Computed values

Q: What does r2SCAN give for a (10-11)-oriented surface of Ti4GaC3 MAX phase?
A: The surface energy γ is 2.3 J/m^2.

Task: estimate the r2SCAN result for a (110)-oriented surface of Ba2ZnN2 in I4/mmm.
Answer: surface energy γ 0.4 J/m^2

Q: What does r2SCAN+rVV10 give for Tl3PbBi in C2/m?
A: The volumetric mass density is 11.24 g/cm³, the decomposition energy (negative if stable) is 22 meV atom⁻¹, the cohesive energy per atom is 2.55 eV atom⁻¹ and the N(E_F) is 0.43 per eV per atom.

Task: estimate the r2SCAN result for BaSrLa8Si6O26 in P3.
Answer: calculated VBM–CBM gap 5.2 eV

Q: What does HSE06 give for La7Ta3W4O30 in R3?
A: The formation energy from the elements is -3.0 eV atom⁻¹.

Q: What does r2SCAN give for a (001)-oriented surface of TiMnGe2 in Pbam?
A: The surface energy γ is 1.2 J/m^2.

Q: What does r2SCAN+U give for HoY3Fe4Ge8O28 in P1 (remark: 4f moments left out)?
A: The net spin moment is 0.0 Bohr magnetons per atom.

Task: estimate the r2SCAN result for Sm2Ge2O7 in C2/m.
Answer: volumetric mass density 5.69 g/cm³ and decomposition energy (negative if stable) 24 meV atom⁻¹

Q: What does HSE06 give for Y3Al5O12 garnet?
A: The dS/dΩ of the strongest Raman line with ω > 50 cm⁻¹ (HSE06) is 9.5 10⁻⁹ per cm and steradian, the total Raman dS/dΩ (HSE06, non-LO modes with ω > 50 cm⁻¹) is 50.9 10⁻⁹ per cm and steradian, the area of the dominant Raman line normalised to that of the whole spectrum, from the HSE06 hybrid functional is 19 % and the highest Γ-point phonon frequency without LO–TO splitting (HSE06) is 871 cm-1.
When it is measured, the highest zone-centre phonon is 857 cm⁻¹ (garnet, powder, 300 K, Raman spectroscopy).

Q: What does RPBE give for a (10-110)-oriented surface of YTi4N5 in R-3m?
A: The oxygen adsorption energy calculated with the RPBE functional is -1.135 eV.

Q: What does r2SCAN (on a learned potential's structures, which DFT didn't relax again where its forces were small, with any size correction from that potential's own relaxations) give for HfTa2C2 in Immm (ion: H, by: interstitial, directions: 1)?
A: The migration energy E_m of H_i along the easiest route is 0.47 eV.

Task: estimate the r2SCAN+U result for Rb2MgV2O7 in P-421m.
Answer: volumetric mass density 3.17 g/cm³ and decomposition energy (negative if stable) -13 meV atom⁻¹

Task: estimate the HSE06 with spin-orbit coupling where it matters, at 300 K result for 8H-SiC in P63mc.
Answer: hole density-of-states effective mass (HSE06) 2.06 m0

Q: What does r2SCAN give for a (110)-oriented surface of Ho2AlSi2 in Immm?
A: The work function φ is 4.4 eV.

Task: estimate the r2SCAN+rVV10 result for Gd2Rh2Pb in Cmmm.
Answer: shear modulus μ 35 GPa and tensile modulus 93 GPa

Q: What does r2SCAN give for Mg2InN in P63/mmc?
A: The volume is 17 Å³ per atom.